Computed values

Q: What does r2SCANh give for Bi8GeO28Si7 in Cm, #8?
A: The magnetic moment is 0.00 Bohr magnetons per atom.

Q: What does r2SCAN+rVV10 give for a (001)-oriented surface of gold tin selenide AuSn5Se4 in I4/mmm, #139?
A: The work function φ is 4.11 eV.

Q: What does DFT-HSE06 give for CuS2Sb in Pnma, #62?
A: The calculated bandgap is 1.58 eV.
Measurements on CuS2Sb (Pnma) find an optical gap of 1.4 eV (taken as an indirect edge, at an unstated temperature, by diffuse reflectance, on a powder).

Q: What does the study of a defect (r2SCAN, against HSE06's band edges, with one trapped carrier's self-interaction removed) give for N on O's site in Al2SnO5 in Cmcm?
A: The defect formation energy (DFE) with EF at the center of the band gap, under defect-favoring growth conditions is 2.49 eV.

Task: estimate the derived from HSE06, and from the study of self-trapping (r2SCAN, with the carrier's self-interaction removed), with any spin-orbit correction result for ordered MgSe0.5S0.5 in P-4m2, #115.
Answer: calculated energy gap, corrected for any spin-orbit coupling, minus the depth of the self-trapped hole (STH) state measured from the VBM 2.90 eV

Task: estimate the DFT-r2SCAN result for Ti4N3S in P63/mmc (no spin).
Answer: density 5.15 g/cc, cohesive energy of the solid 6.33 eV per atom and density of states at the Fermi level 0.385 per eV per atom

Task: estimate the DFT-r2SCAN result for Zr3TaFe8 in P3m1.
Answer: magnetic moment 1.27 Bohr magnetons per atom

Q: What does DFT-HSE06 give for B6O in R-3m?
A: The calculated bandgap is 2.81 eV.

Q: What does DFT-r2SCAN give for a F interstitial (F_i) in barium nickel boride BaNi12B6 in R-3m, #166?
A: The binding energy (BE) of one additional F atom is 0.76 eV, the excess volume of the cell with one added F atom over the pristine cell is 11.1 Å^3 and the net cell magnetic moment change ΔM for one added F atom is 0.00 Bohr magnetons.

Q: What does DFT-r2SCAN give for the (110) surface of Ti3Ge in P42/n?
A: The work function φ is 3.71 eV.

Q: What does DFT-r2SCAN give for the (110) surface of MgCdO2 in I-42d?
A: The VBM depth below vacuum is 5.72 eV.

Q: What does the study of a molecule's splitting in DFT (r2SCAN, on a path from the gas that only a learned potential relaxed) give for a (2-1-11)-oriented surface of titanium nitride Ti6N in P-31m, #162 (remark: on (2−1−11))?
A: The dissociative adsorption barrier of gas-phase H2 (r2SCAN) is 0 eV.

Q: What does DFT-r2SCAN give for Ca3In2Ge3O12 in Ia-3d?
A: The volume per atom is 12.5 Å³ per atom.

Task: estimate the DFT-r2SCAN result for the bismuth cadmium titanium oxide Bi2CdTiO6 in R3, #146.
Answer: volume per atom 13.8 Å³ per atom

Task: estimate the DFT-r2SCAN result for CsNa2PS4 in I-42m, #121.
Answer: rigidity modulus 10 GPa and Young's modulus 27 GPa

Task: estimate the r2SCAN+rVV10 result for AsPrTe (111) in Pnma, #62.
Answer: E_surf 0.87 J m⁻²